DFT results

compound	symmetry	system	method	remark	highest phonon wavenumber at q = 0 (without LO–TO splitting) [cm⁻¹]	experimental value
Cd5S4Se	Cm	-	PET-OMat-S (machine-learned potential)	without LO-TO splitting	276	-
Na2Ti2O5	C2/m	-	GGA-PBEsol	without LO-TO splitting	899	-
V2Mn3Al	Cmmm	-	r2SCAN meta-GGA	doubtful; without LO-TO splitting	361	-
Ti4NiPd	Cmmm	on the lattice of Ti4PdAu	PET-OMat-S (machine-learned potential)	without LO-TO splitting	267	-
chalcopyrite AgInSe2	-	-	r2SCAN meta-GGA	without LO-TO splitting	207	highest zone-centre phonon 219 cm⁻¹ (single crystal, polarised far-infrared reflectivity at room temperature)
InGaB2P4	Amm2	-	PET-MAD-S 1.6 (machine-learned potential)	without LO-TO splitting	677	-
wurtzite BAs	P63mc	at 8 GPa	r2SCAN meta-GGA	without LO-TO splitting	754	BAs (zinc blende, F-43m) at ambient pressure: highest zone-centre phonon 698 cm⁻¹ (single crystal, 294 K, Raman spectroscopy)
Al3P2As	Imm2	at 3 GPa	r2SCAN meta-GGA	without LO-TO splitting	457	-
BaSrO4	Cmmm	biaxially strained by -1% in the (100) plane	GGA-PBEsol	without LO-TO splitting	939	-
Rb2SrMgBi2	P-4m2	-	GGA-PBEsol	without LO-TO splitting	177	-
Lu3InS	Pm-3m	-	PET-MAD-S 1.6 (machine-learned potential)	without LO-TO splitting	418	-
NaSnGaF6	P3	in the unit cell of InSnGaF6	rVV10	without LO-TO splitting	473	-
TiAu2	I4/mmm	-	HSE06 hybrid DFT	without LO-TO splitting	222	-
MgAg2SnTe4	I-4	+2.4% [100] uniaxial strain	WC	without LO-TO splitting	255	-
NbPtZn	P-6m2	-	r2SCAN meta-GGA	without LO-TO splitting	238	-
MgCu2Ga	P4/mmm	shear strain of +3.6% between the [100] and [001] directions	HSE06 hybrid DFT	without LO-TO splitting	296	-
CsYHgBr6	P312	-	PET-OMAD-S+D3(BJ) (machine-learned potential)	doubtful: it relaxed to a cell whose proportions differ from the given one's by over 8%; without LO-TO splitting	204	-
In3SbS3	Cm	-	PET-OMAD-S (machine-learned potential)	without LO-TO splitting	334	-
Sn3SeS5	R3	-	rVV10	without LO-TO splitting	304	-
TaPt2Al	P4/mmm	-	GGA-PBEsol	without LO-TO splitting	313	-
Al3BAs3Sb	P3m1	in the unit cell of Al3BP3Sb	r2SCAN meta-GGA	without LO-TO splitting	586	-
In3Ga2Al2P7	I-4m2	in the unit cell of In3Ga2Al2As7	r2SCAN meta-GGA	without LO-TO splitting	405	-
Sc3N2S	Immm	-	HSE06 hybrid DFT	without LO-TO splitting	511	-
In2At3	I41/amd	-	GGA-PBEsol	without LO-TO splitting	110	-
AuScS2	R-3m	-	GGA-PBEsol	without LO-TO splitting	418	-
TiPd2	I4/mmm	-1% uniaxial strain along [001]	SOGGA11	without LO-TO splitting	197	-
Al5N2As3	R3m	in the unit cell of Ga5N2As3	SevenNet-0 (machine-learned potential)	without LO-TO splitting	634	-
LaPdIn2Si	Imm2	-	GGA-PBEsol	without LO-TO splitting	327	-
Ca4Cu2SbAsBi2	Cm	-	GGA-PBEsol	without LO-TO splitting	242	-
Ca6SSe3Te2	C2/m	-	r2SCAN meta-GGA	without LO-TO splitting	254	-
CdZn4O5	I-4m2	-	GGA-PBEsol	without LO-TO splitting	525	-
Ga2SiTe	I-42d	-	r2SCAN meta-GGA	without LO-TO splitting	407	-